Calculated properties

Task: estimate the DFT (PBEsol) result for AuInSn in Amm2 (ε_[001] = +2%, uniaxial).
Answer: DOS within ~0.4 eV of E<sub>F</sub> 0.374 states/eV per atom, strain energy 1.306 meV per atom and uniaxial stress (+ tensile, − compressive) 1.121 GPa

Q: What does DFT (PBEsol) give for Sc<sub>3</sub>FeC<sub>4</sub> in Immm?
A: The magnetic moment per atom is 0.07 μ_B/atom.

Q: What does r²SCAN+D3(BJ) give for SnSSe in Cm?
A: The electron effective mass is 0.38 m_0.

Task: estimate the r2SCAN meta-GGA result for MnPdOSe in Cm.
Answer: DOS within ~0.4 eV of E<sub>F</sub> 0.457 states/eV per atom and largest local magnetic moment (spin contribution) 3.502 μB

Q: What does DFT (PBEsol) give for ordered Ta<sub>0.5</sub>Nb<sub>0.5</sub>Co<sub>3</sub> in P-6m2?
A: The DOS within ~0.2 eV of E<sub>F</sub> is 0.977 states/eV per atom.

Q: What does revPBE give for CdZn<sub>2</sub>S<sub>3</sub> in P6<sub>3</sub>mc?
A: The atomic volume is 22.6 Å³ per atom.

Task: estimate the DFT (PBE) result for HfZrTiN3 in P3m1 (+0.5% uniaxial strain along [0001]).
Answer: average Poisson strain -0.151 %

Task: estimate the GW (G₀W₀@LDA) result for ordered In<sub>0.5</sub>Al<sub>0.5</sub>Sb in P-4m2 (uniaxial strain ∥ [100]: +1%, transverse dimensions constant).
Answer: theoretical energy band gap 0.86 eV

Task: estimate the DFT (PBEsol) result for Ca<sub>2</sub>SnTiO<sub>6</sub> in P4/mmm (remark: doubtful).
Answer: electron effective mass 0.63 m_0

Task: estimate the DFT (PBE) result for ZrTaCoSi<sub>2</sub> in I-4m2 (ε<sub>biax</sub> = -3% in the (001) plane, all other strains zero).
Answer: magnetic moment per atom 0.32 μ_B/atom

Q: What does MACE-MPA-0 (machine-learned potential) give for LaYCuO<sub>4</sub> in Aem2 (ε<sub>biax</sub> = -2.4% in the (010) plane)?
A: The atomic volume is 13.0 Å³ per atom.

Q: What does HSE03 give for ordered Ge<sub>0.5</sub>Si<sub>0.5</sub>O<sub>2</sub> in Cmmm (ε_[100] = -1.2%, uniaxial)?
A: The theoretical energy band gap is 4.47 eV.

Task: estimate the DFT (PBEsol) result for AuCu3Sn4 in P2/m.
Answer: atomic volume 19.4 Å³ per atom

Task: estimate the mBJ result for KLaGeO4 in P4/nmm.
Answer: electron effective mass 0.47 m_0

Q: What does r2SCAN meta-GGA give for ordered GeS<sub>0.25</sub>Se<sub>0.5</sub>Te<sub>0.25</sub> in Pm (ε<sub>biax</sub> = +2% in the (001) plane, all other strains zero)?
A: The orientationally averaged effective hole mass (harmonic average) is 0.758 m_0.

Q: What does DFT (PBE) give for PbSi<sub>5</sub>C<sub>2</sub>Ge<sub>4</sub> in Cm?
A: The formation energy per atom is 0.32 eV atom⁻¹.

Q: What does DFT-LDA give for silicon dioxide in Cc (applied [100]–[010] shear of +1.2%) (remark: doubtful)?
A: The orientationally averaged effective hole mass (harmonic average) is 2.567 m_0.

Task: estimate the PW91 result for BaSrHfTiO6 in Pmm2.
Answer: atomic volume 13.7 Å³ per atom

Q: What does DFT (PBEsol) give for ErGa<sub>3</sub> in Pm-3m?
A: The DOS within ~0.2 eV of E<sub>F</sub> is 2.318 states/eV per atom, the Fermi-surface average of v<sub>F</sub> is 1.362 10⁵ m/s, the spin polarization near the Fermi level is -84.71 % and the largest local magnetic moment (spin contribution) is 2.514 μB.

Q: What does DFT (PBEsol) give for CrTiCN in Cm (ε<sub>biax</sub> = -1.5% in the (001) plane)?
A: The DOS within ~0.4 eV of E<sub>F</sub> is 0.432 states/eV per atom, the largest local magnetic moment (spin contribution) is 1.630 μB, the strain energy is 8.144 meV per atom and the average of the two in-plane principal stresses (tension taken as positive) is -9.588 GPa.

Q: What does GFN1-xTB (tight binding) give for Sn2Ge5Si in Pm (+4.5% uniaxial strain along [100])?
A: The atomic volume is 25.8 Å³ per atom.

Q: What does MACE-MPA-0 (machine-learned potential) give for AgGaZr<sub>2</sub>O<sub>6</sub> in P4/mmm (remark: without LO-TO splitting)?
A: The highest-frequency Γ mode without LO–TO splitting is 718 cm-1.

Task: estimate the revPBE result for ordered In<sub>0.5</sub>Ga<sub>0.5</sub>N in P-4m2.
Answer: atomic volume 14.2 Å³ per atom

Q: What does GLLB-SC give for wurtzite zinc(II) oxide (at p = 10 GPa)?
A: The theoretical direct gap E<sub>g</sub>,dir is 2.359 eV.
As measured, ZnO (P63mc) at ambient pressure has a band gap of 3.2 eV (300 K).

Q: What does MACE-MPA-0 (machine-learned potential) give for PbReO<sub>3</sub> in P6<sub>3</sub>mc (remark: doubtful: it relaxed to a cell whose proportions differ from the given one's by over 8%)?
A: The G<sub>VRH</sub> is 16.68 GPa, the polycrystalline Young's modulus (Hill) is 45.21 GPa, the elastic stiffness c11 is 53.51 GPa, the elastic stiffness c12 is 30.12 GPa, the elastic stiffness c13 is 42.34 GPa and the elastic stiffness c33 is 222.0 GPa.

Q: What does DFT (PBEsol) give for HfTi<sub>2</sub>IrSi<sub>4</sub> in Pm (ε<sub>biax</sub> = -1.5% in the (001) plane)?
A: The largest Ti–ligand distance in the first coordination shell is 2.776 angstrom and the out-of-plane strain ε<sub>⊥</sub> for the (001) orientation is 2.059 %.

Q: What does PET-MAD-S 1.6 (machine-learned potential) give for zinc-blende hafnium mononitride?
A: The atomic volume is 14.7 Å³ per atom.
When HfN (Fm-3m) is measured, the volume is 11.53 Å³/atom (diffraction).

Q: What does DFT (PBE) give for Li<sub>5</sub>Sn<sub>7</sub> in I4mm?
A: The DOS within ~0.4 eV of E<sub>F</sub> is 0.411 states/eV per atom.

Task: estimate the DFT-LDA result for HfMoO4 in P21/c.
Answer: theoretical energy band gap 0.00 eV

Q: What does PBE+D3(BJ) give for ordered W<sub>0.5</sub>Mo<sub>0.5</sub>SSe in P-6m2?
A: The lowest Γ-point phonon frequency excluding acoustic modes (imaginary reported as negative) is 32.58 cm-1.

Q: What does DFT (PBE) give for CuCoNiAl<sub>3</sub> in P3m1?
A: The D<sub>calc</sub> is 5.886 g/cm3, the average nearest-neighbor distance ⟨d<sub>NN</sub>⟩ is 2.486 angstrom, the cell length a is 4.100 angstrom, the c-axis lattice parameter is 5.078 angstrom and the average nearest-neighbor distance at the 8-coordinate Cu site is 2.527 angstrom.

Task: estimate the PET-OMat-S (machine-learned potential) result for CdLa4OS6 in P63mc, #186 (remark: without LO-TO splitting).
Answer: highest-frequency Γ mode without LO–TO splitting 358 cm-1